Simulation summary

Task: estimate the PBEsol result for rock-salt zirconium nitride.
Answer: cell volume per atom 11.8 Å^3/atom
In the lab, ZrN (Fm-3m) shows a volume of 11.99 Å³/atom (diffraction).

Q: What does PET-MAD-S 1.6 (machine-learned potential) give for TeMoO6 (space group Pmm2)?
A: The cell volume per atom is 13.7 Å^3/atom.

Q: What does PBE+D3(BJ) give for Te2As2S (space group C2/m) (+2.4% biaxial strain in the (100) plane)?
A: The cell volume per atom is 25.5 Å^3/atom.

Q: What does WC give for Cd3STe2 (space group P-3m1)?
A: The cell volume per atom is 24.7 Å^3/atom.

Task: estimate the PBEsol result for Sr2HfTiO6 (space group P4/mmm) (at 3 GPa).
Answer: cell volume per atom 12.6 Å^3/atom

Q: What does PET-MAD-S 1.6 (machine-learned potential) give for ordered Na2S0.5Se0.5 (space group P4/mmm)?
A: The cell volume per atom is 24.4 Å^3/atom.

Q: What does r2SCAN give for LiAu2Sb2 (space group I4/mmm)?
A: The cell volume per atom is 25.0 Å^3/atom.

Q: What does PBEsol give for ordered Sn0.75Ge0.25Se (space group I4/mmm)?
A: The cell volume per atom is 25.1 Å^3/atom.